| Compound | Symmetry | System | Method | Volume [Å³ per atom] | measured |
|---|---|---|---|---|---|
| ordered GeZr0.5Hf0.5O3 | P4/mmm | - | MACE-MPA-0 (machine-learned potential) | 14 | - |
| TiSiTaC3 | Imm2 | - | PET-OMAD-S (machine-learned potential) | 12 | - |
| antiperovskite GaCr3N | - | -3.6% biaxial strain in the (001) plane | r²SCAN | 10 | - |
| AlNiReLu | F-43m | +2.4% biaxial strain in the (001) plane | PET-MAD-S 1.6 (machine-learned potential) | 16 | - |
| WTeSe6 | R-3 | - | PET-OMAD-S (machine-learned potential) | 24 | - |
| HgO | P3_221 | -0.75% biaxial strain in the (0001) plane | MACE-MPA-0+D3(BJ) (machine-learned potential) | 17 | unstrained HgO (Imm2): volume 16.13 Å³/atom (diffraction) |
| In3P2As | I-4m2 | - | GGA-PBE | 27 | - |
| TaSi3C4 | P3m1 | - | PW91 | 11 | - |
| NbTiSe4 | Cmmm | - | MACE-MPA-0 (machine-learned potential) | 24 | - |
| WNb | Cmmm | - | GGA-PBEsol | 16 | - |
| ordered Cd0.5Zn0.5S | P3m1 | P3m1 order with 38% unlike pairs | DFT-LDA | 22 | - |
| BaCa2Ti3O9 | Cmmm | at 1.5 GPa | rigid-ion Morse (force field) | 12 | - |